r2SCAN gives gamma-TiAl (space group P4/mmm) (remark: without LO-TO splitting) a highest optical phonon frequency at Γ of 313 cm^-1.
LDA gives Ca4SeO3 (space group Pm-3m) (remark: doubtful: the cell and its end members may not have kept one structure) an E_mix (ref. CaO and CaSe, both Fm-3m) of 406.6 meV atom⁻¹.
WC predicts that AuGa2 (space group Fm-3m) has a cell volume per atom of 19.0 Å³/atom. Experimentally, it has a volume of 18.57 Å³/atom (diffraction).
PET-OMAD-S (machine-learned potential) gives zincblende CdSe a ΔEf of -0.57 eV atom⁻¹. As measured, CdSe (α, P63mc) has a formation enthalpy of -147.7 kJ/mol (298.15 K, second-law evaluation, Knudsen effusion vapour pressure).
PET-OMAD-S (machine-learned potential) gives Al3SrBa2Ge3H3 (space group R3) a VRH shear modulus G of 35.18 GPa, a VRH-averaged elastic modulus E of 84.79 GPa, a highest Γ-point phonon frequency of the simulation cell of 1216 cm^-1, an E_mix (ref. BaAlGeH and SrAlGeH, both P3m1) of 1.792 meV atom⁻¹, an isotropic Poisson ratio (VRH) of 0.205 and a vL (polycrystal) of 4.554 km s⁻¹.
r2SCAN predicts that PtWGe2 (space group Fm-3m) has an intrinsic resistivity at 300 K of 14.7 uOhm cm.
LDA gives B1 YN (remark: doubtful: the gap is so narrow that the bands may be crossed or inverted) a computed Eg of 0.03 eV. Experiment gives it a band gap of 1.5 eV.
LDA predicts that SnAgNi2 (space group Fm-3m) has a density of states within about 0.2 eV of the Fermi energy of 0.547 states/eV per atom and a Fermi velocity averaged over the Fermi surface of 6.337 10⁵ m/s.